We ran MACE-MPA-0 (machine-learned potential) on MgCd2Sc6Pb3 (No. 12) and found that its frequency of the lowest Γ-point optical mode (negative values denote imaginary frequencies) is 49.79 cm-1.

We ran PBEsol on Mn4NiC2As (No. 187) (+0.8% biaxial strain in the (11-20) plane) and found that its perpendicular strain ε⊥ along the (11-20) normal is -0.694 %.

We ran HSE06 on HfZrAg (No. 107) and found that its average DOS within approximately ±0.2 eV of the Fermi level is 0.326 states/eV per atom and its Fermi-surface average of vF is 5.593 10⁵ m/s.

When LaCrC2 (Amm2) (at 4 GPa) is calculated with PBEsol+SOC, the largest single-site spin moment (m_max) is 1.358 μB and the magnitude of the largest atomic orbital magnetic moment is 0.008 μB.

When ZrTi5C4 (P3m1) is calculated with GFN1-xTB (tight binding), the V/N is 12.5 Å^3/atom.

When Cu3Ag3Sn2Sb2 (No. 6) is calculated with PET-OMat-S (machine-learned potential), the enthalpy of formation is 0.07 eV atom⁻¹.

We ran M08-SO on Hg3Zn3Se4Te2 (No. 156) and found that its calculated Eg (direct) is 1.433 eV.

When Mg3VNi4 (No. 166) (on the lattice of Mg3VRh4) is calculated with PBEsol, the average DOS within approximately ±0.2 eV of the Fermi level is 0.835 states/eV per atom.

We ran HSEsol on Ti4CoAu8Al3 (P4/mmm) (at 8 GPa) and found that its average DOS within approximately ±0.4 eV of the Fermi level is 0.362 states/eV per atom, its electron spin polarization in an energy window around EF is 15.21 % and its largest single-site spin moment (m_max) is 1.969 μB.

When SbPS (No. 129) is calculated with rev-vdW-DF2 (remark: doubtful: it includes the strain energy of another functional's geometry), the enthalpy of formation is 0.03 eV atom⁻¹.

We ran r2SCAN on InGaS3 (No. 169) (-4.5% uniaxial strain along [0001], other dimensions held) and found that its conduction-band effective mass is 0.25 m0.

When MoCrPt6 (No. 123) (+3% biaxial strain in the (100) plane) is calculated with PBEsol, the V/N is 15.1 Å^3/atom.

We ran r2SCAN on Ta2Au (Fmmm) and found that its unit-cell edge length a is 3.672 Å, its b is 4.303 Å, its lattice parameter c is 13.38 Å, its calculated density is 17.57 g/cc and its average distance from each atom to its closest neighbor is 2.828 Å.

We ran PBEsol on La2CdS4 (No. 227) and found that its conduction-band effective mass is 0.24 m0.

When SrPbSSe (No. 160) is calculated with LDA (remark: without LO-TO splitting), the top zone-centre optical mode is 212 cm-1.

We ran HSE06 on B20 RuGe (+1.5% uniaxial strain along [001]) (remark: doubtful) and found that its calculated Eg (direct) is 0.649 eV. Measurements on unstrained RuGe (B20 cubic, P213) find a band gap of 0.15 eV (ceramic, electrical resistivity).